DFT results

- Hf1 O5 W1 [Pm], (001) in-plane biaxial strain of -1%: DFT (PBE) volume 13.8 Å³ per atom
- 3C-SiC [F$\bar{4}$3m], under uniaxial strain of -1.5% in the [110] direction: Vashishta (force field) energy relative to the unstrained cell 2.489 meV/atom, uniaxial stress, positive in tension -5.157 GPa
- hcp Ta: RPBE volume 19.0 Å³ per atom; vs experiment: Ta (P-421m): volume = 18.41 Å³/atom (diffraction)
- La2 Lu1 O6 Sc1 [P$\bar{6}$m2]: DFT (PBEsol) electron effective mass 1.00 electron masses
- As1 Ga1 In1 N1 [Pm]: DFT (PBEsol) formation energy -0.12 eV per atom
- B2 YRh [Pm$\bar{3}$m]: DFT (PBE) (remark: without LO-TO splitting) highest zone-center phonon 138 cm⁻¹
- Hg2 P2 Pb1 [Cmcm]: DFT (PBEsol) density 9.599 g/cm³, mean distance to the nearest neighbour 2.571 Å, lattice constant a 3.229 Å, lattice constant b 13.18 Å, lattice constant c 10.90 Å
- ScGaMgO4 [R3m]: SevenNet-0 (machine-learned potential) bulk modulus 149 GPa
- Ag1 In1 [R$\bar{3}$m], (0001) in-plane biaxial strain of +1%: DFT (PBEsol) strain normal to the (0001) plane -0.767 %
- B19 TiPt [Pmma]: PET-OMAD-S (machine-learned potential) formation energy -0.95 eV per atom
- Hf3 S1 Se7 V1, sheet, keeping the Hf$_3$ZrSSe$_7$ lattice: DFT (PBEsol) density of states within about 0.2 eV of the Fermi level 0.474 states/eV per atom, spin polarisation near the Fermi level 88.92 %, largest spin moment on one atom 1.179 μB
- LiAgCl2 [P4/mmm]: DFT (PBEsol) hole mass (harmonic mean over directions) 0.578 m_e, shear modulus (Hill average) 13.26 GPa, Young's modulus (Hill average) 36.40 GPa, elastic constant C11 64.54 GPa, elastic constant C12 42.85 GPa
- MnZnO2 [P3m1]: SevenNet-l3i5 (machine-learned potential) shear modulus (Hill average) 24.26 GPa, Young's modulus (Hill average) 67.09 GPa, elastic constant C11 123.1 GPa, elastic constant C12 78.29 GPa, elastic constant C13 76.36 GPa, elastic constant C33 155.3 GPa
- y-Y$_2$Si$_2$O$_7$, under uniaxial strain of +1% in the [100] direction: DFT (PBE) hole mass (harmonic mean over directions) 4.455 m_e
- Al1 C2 Cu1 O6 [R$\bar{3}$]: DFT (PBE) calculated smallest direct gap 1.393 eV
- Co3 Cu3 Sn2 [R3m]: PET-OMat-S (machine-learned potential) lowest optical phonon at the zone centre (negative if imaginary) 30.61 cm⁻¹